First-principles data

According to rev-vdW-DF2, a (001) slab of karrooite (magnesium dititanate) (10.1 Å slab) has a conduction band minimum below the vacuum level of 4.28 eV.
According to SevenNet-l3i5 (machine-learned potential), a (010)-oriented HfNb2TiC4 surface (space group C2/m) (6.3 Å slab) has a surface energy σ of 2.79 J m-2.
At the PET-OMAD-S (machine-learned potential) level, an Al-for-In substitution in InGaNAs (space group I212121) (site fraction 1/8) shows a ΔE_sub of -1.16 eV.
At the PET-MAD-S 1.6+D3(BJ) (machine-learned potential) level, a sheet of HfPtSe4 shows an E_f of -0.88 eV atom⁻¹.
At the r²SCAN level, a (11-20)-oriented KHgAs surface (space group P63/mmc) (9.0 Å slab) shows a computed lowest direct band-gap energy E_dir of 1.046 eV. Experimentally, bulk KHgAs (P63/mmc) has a band gap of 0.14 eV (single crystal, thermal activation fit of resistivity).
According to GGA-PBE, the (110) surface of MnCo2Ge (space group Fm-3m) (4.0 Å film) has a magnetization M of 1.14 μB per atom.
According to GGA-PBE, IrPt3Si4 (space group Pm) has a lattice parameter along the a axis of 5.542 Å, a unit-cell edge length b of 3.619 Å and a unit-cell parameter c of 6.021 Å.
According to r²SCAN, the (110) surface of zinc-blende GaBi (space group F-43m) (13.4 Å film) has a conduction band minimum below the vacuum level of 4.05 eV.
At the PET-MAD-S 1.6 (machine-learned potential) level, ZrTaC2 (space group P4/mmm) shows an average volume per atom of 12.0 Å^3/atom.
According to LDA, an atomically thin sheet of ordered WS1.5Se0.5 (space group Cm) (2-layer slab) (remark: doubtful) has a conduction band minimum below the vacuum level of 4.05 eV.
At the WC level, CoNi2Cu (space group Pmm2) shows an average DOS within approximately ±0.2 eV of the Fermi level of 1.117 states/eV per atom, a mean carrier speed at the Fermi energy of 2.534 10⁵ m/s, a spin polarization around the Fermi energy of -69.75 % and a maximum local spin moment of 1.660 Bohr magnetons.
According to MACE-MPA-0 (machine-learned potential), FeNiB2 (space group Pmn21) (remark: doubtful: it relaxed to a cell whose proportions differ from the given one's by over 8%) has an average volume per atom of 7.9 Å^3/atom.
According to r²SCAN, a neutral P-on-As antisite (site 1 of 5) in In6PAs5 (space group P1) (24 atoms/cell) has a mean outward displacement of first-shell atoms from the defect site of -0.056 Å and a maximum host-atom displacement of 0.071 Å.
At the rev-vdW-DF2 level, TaMoO4 (space group Pm) shows an average volume per atom of 12.0 Å^3/atom.
At the r²SCAN level, YAl3N4 (space group I4/mmm) (remark: doubtful: it includes the strain energy of another functional's geometry) shows an E_f of -1.28 eV atom⁻¹.
According to PBE+D3(BJ), a neutral Ge-on-Si antisite in ordered Ge1.5Si1.5N4 (space group R3) (relative to the pure elements, supercell of 28 atoms) (remark: doubtful: it includes the strain energy of another functional's geometry) has an energy of formation of 2.31 eV.
At the MACE-MPA-0+D3(BJ) (machine-learned potential) level, In3Sb3SeTe4S4 (space group Cm) shows a transverse sound velocity vt of the polycrystalline aggregate of 1.407 km/s and a Debye characteristic temperature from elastic data of 156.6 K.
At the MS2 level, a neutral Pt vacancy in Li2PtOsO6 (space group R-3) (40-atom cell) shows an average DOS within approximately ±0.4 eV of the Fermi level of 0.322 states/eV per atom.
According to mBJ, a Sb-for-Sn substitution in berndtite (tin disulfide) (space group P-3m1) (site fraction 1/9) has a total magnetic moment per cell of 0.926 Bohr magnetons and a maximum local spin moment of 0.130 Bohr magnetons.
At the LDA level, a (11-20)-oriented ordered Cd0.5Zn0.5Te surface (space group P3m1) (13.3 Å slab) shows an ionization potential of 5.44 eV.
At the PET-MAD-S 1.6 (machine-learned potential) level, Ti3C2F (space group P-4m2) shows an elastic constant C44 of 10.75 GPa.
At the SevenNet-l3i5 (machine-learned potential) level, a Bi-for-Te substitution (4-fold site) in NaAlTe2 (space group Amm2) (site fraction 1/18) (remark: doubtful: it includes the strain energy of another functional's geometry) shows a ΔE_sub of 1.03 eV.
At the rSCAN level, a (100)-oriented MnP-type nickel germanide surface (7.9 Å slab) (remark: doubtful: it includes the strain energy of another functional's geometry) shows a surface energy σ of 1.91 J m-2.
At the GGA-PBE level, P substituting for Si in 3C-SiC (space group F-43m) (1 in 27) shows a ΔE_sub of 1.34 eV.
According to GGA-PBEsol, a (11-20)-oriented NiFe surface (space group R-3m) (7.4 Å slab) has a work function Φ of 4.35 eV.
According to GGA-PBEsol, cubic dititanium carbide has an average DOS within approximately ±0.4 eV of the Fermi level of 0.550 states/eV per atom.
At the GGA-PBEsol level, the (10-10) surface of SnGe (space group P-3m1) (11.1 Å film, hydrogen-capped) shows a γ (relative to bulk and molecular H2) of 0.214 J m-2.
According to r²SCAN, a Bi-for-Ge substitution in ordered Ge0.5Sn0.5O2 (space group Cmmm) (site fraction 1/4) has a ΔE_sub of 3.20 eV.
At the LAK level, LaLuAl2O6 (space group Imm2) shows an average volume per atom of 10.7 Å^3/atom.
At the WC level, a (110)-oriented L10 iron platinum surface (space group P4/mmm) (7.6 Å slab) (remark: doubtful: it includes the strain energy of another functional's geometry) shows a surface energy σ of 2.69 J m-2.
According to r²SCAN, In substituting for Mn in MnCl2 (space group Ccce) (1 in 8) has a total magnetic moment per cell of 4 Bohr magnetons and a maximum local spin moment of 4.417 Bohr magnetons.
At the GGA-PBEsol level, alpha-quartz silica shows a Γ-point frequency of the computational cell's topmost phonon branch of 1140 cm-1.